Simulation summary

Compound & Space group & System & Theory & Remark & Result & experiment \\
\hline
TiSrF$_5$ & C2/c & at p = 3 GPa & PBEsol & - & largest atomic spin magnetic moment 0.732 μB & - \\
cobalt trifluoride (CoF$_3$) & R$\bar{3}$c & - & PBEsol+SOC & - & largest atomic spin magnetic moment 2.354 μB; maximum absolute site-resolved orbital moment m$_{orb}$ 0.191 μB & ordered moment 4.4 μB (for Co, 4.2 K) \\
MoGaOCl4 & C2 & - & LDA & - & largest atomic spin magnetic moment 0.730 μB & - \\
NiBa$_2$TeO$_6$ & Fm$\bar{3}$m & - & LDA & not the ground state & largest atomic spin magnetic moment 1.521 μB & - \\
TiO$_3$ & P6$_3$22 & fixed IrO$_3$ cell & r²SCAN & doubtful & largest atomic spin magnetic moment 0.691 μB & - \\
Cs2MoOF5 & I4mm & - & PBEsol+SOC & - & largest atomic spin magnetic moment 0.846 μB; maximum absolute site-resolved orbital moment m$_{orb}$ 0.054 μB & - \\
SnZrFeLiO$_6$ & R3 & - & mBJ & not the ground state & largest atomic spin magnetic moment 4.164 μB & - \\
VHfI$_6$ & C2/m & biaxially strained by +1.5% in the (0001) plane & LDA & - & largest atomic spin magnetic moment 2.687 μB & - \\
SrVF6 & R-3m & +2% biaxial strain in the (11-20) plane, other dimensions held & revTPSS & - & largest atomic spin magnetic moment 0.917 μB & - \\
PtNiF$_6$ & R$\bar{3}$ & - & WC & - & largest atomic spin magnetic moment 1.650 μB & - \\
CuC2N2Se2 & P-1 & on the lattice of CuC2N2S2 & PBEsol & - & largest atomic spin magnetic moment 0.400 μB & - \\
2H-vanadium ditelluride & - & - & HSE06+D3(BJ) & - & largest atomic spin magnetic moment 1.327 μB & - \\
NiZn$_5$O$_6$ & C2/m & - & OFR2 & - & largest atomic spin magnetic moment 1.563 μB & - \\
NdCsO$_2$ & R$\bar{3}$m & - & PBE0-1/3 & - & largest atomic spin magnetic moment 2.854 μB & - \\
Mn$_2$MgSe$_2$Te & Imm2 & - & PBEsol+SOC & not the ground state & largest atomic spin magnetic moment 4.341 μB; maximum absolute site-resolved orbital moment m$_{orb}$ 0.014 μB & - \\
Fr2Mn2Br5Cl & Amm2 & - & r2SCAN+rVV10 & not the ground state & largest atomic spin magnetic moment 4.534 μB; enthalpy of mixing ΔH$_{mix}$ from the P63/mmc end members FrMnCl$_3$ and FrMnBr$_3$ 2.248 meV atom⁻¹ & - \\
CoCa$_2$O$_3$ & P$\bar{3}$m1 & fixed Ca$_2$MnO$_3$ cell & r2SCAN+rVV10 & - & largest atomic spin magnetic moment 2.664 μB & - \\
GeCu$_2$O$_4$ & Fddd & under biaxial strain of +2% in the (110) plane, other dimensions fixed & PBEsol & doubtful: it relaxed to a cell whose proportions differ from the given one's by over 8% & largest atomic spin magnetic moment 0.544 μB; ΔE vs. the undeformed cell 6.182 meV atom⁻¹; mean in-plane stress σ$_∥$ (positive = tensile) 4.396 GPa & unstrained GeCu2O4 (I41/amd): ordered moment 0.89 μB (for Cu, 2 K, neutron powder diffraction) \\
CoBa$_2$Ge & Cm & - & BEEF-vdW & doubtful & largest atomic spin magnetic moment 0.592 μB & - \\
PbVO$_2$ & R$\bar{3}$m & uniaxially strained by +1% along [11$\bar{2}$0] & r²SCAN & - & largest atomic spin magnetic moment 1.579 μB & - \\
Fe$_2$Sr$_2$OSe$_2$F$_2$ & I4/mmm & - & r²SCAN & - & largest atomic spin magnetic moment 3.435 μB & - \\
Mn$_3$Cd$_2$SSe$_4$ & R3m & - & HSE06 & not the ground state & largest atomic spin magnetic moment 4.597 μB & - \\
PtNi3O6 & R3 & +1% biaxial strain in the (0001) plane & r²SCAN & - & largest atomic spin magnetic moment 1.609 μB; ΔE vs. the undeformed cell 2.124 meV atom⁻¹; mean in-plane stress σ$_∥$ (positive = tensile) 3.498 GPa & - \\
CoAgCuBr$_4$ & I$\bar{4}$ & uniaxially strained by +3% along [110] & HSE06 & - & largest atomic spin magnetic moment 2.658 μB & - \\
VSeTe & C2/m & - & HSE06 & - & largest atomic spin magnetic moment 1.629 μB & - \\
HgMn$_3$Te$_4$ & Pm & - & HSE06 & not the ground state & largest atomic spin magnetic moment 4.544 μB & - \\
ReLi$_2$Br$_4$Cl$_2$ & P$\bar{1}$ & - & BEEF-vdW & not the ground state & largest atomic spin magnetic moment 2.348 μB & - \\
CuCs$_3$F$_6$ & P$\bar{1}$ & at p = 4 GPa & HSE12 & - & largest atomic spin magnetic moment 1.351 μB & - \\
CoFI & P2$_1$/m & - & r2SCAN+rVV10 & - & largest atomic spin magnetic moment 2.552 μB & - \\
NiGaF6 & R-3 & - & HSE06 & doubtful: a missing or small moment may come from starting with too little spin, or none & largest atomic spin magnetic moment 0.927 μB & - \\
vanadium monoselenide (VSe) & P6$_3$/mmc & uniaxially strained by +1% along [0001] & SCAN & not the ground state & largest atomic spin magnetic moment 2.653 μB & - \\
dicesium hexachloroplutonate (Cs$_2$PuCl$_6$) & P$\bar{3}$m1 & under biaxial strain of +2.4% in the (11$\bar{2}$0) plane, other dimensions fixed & LDA+U & - & largest atomic spin magnetic moment 4.006 μB & - \\